Compound & Space group & Case & Method & Result & expt. \\
\hline
monoclinic K2GeO3 & C2/c, #15 & - & rev-vdW-DF2 & electron band mass 0.51 m_e & - \\
orthorhombic VTe & Cmcm, #63 & - & WC & max. atomic spin moment ms 2.038 μB & - \\
BN & F-43m & - & PBE+D3 & mean electronic dielectric constant ε∞ 4.598; polarization-averaged long-wavelength refractive index 2.144; signed birefringence (nε − nω) 0.000 & electronic permittivity = 4.46, refractive index = 2.117 (zincblende, nominally at 540-590 nm); BN (hexagonal layered (hBN), P63/mmc): size of the birefringence = 0.9 (single crystal, at 250 nm, optically negative, imaging spectroscopic ellipsometry) \\
SbVC2 & - & 2D sheet, biaxial strain ε∥ = +1.2% & PET-MAD-S 1.6 (machine-learned potential) & lowest zone-center optical phonon frequency (negative if imaginary) 103.9 cm-1 & - \\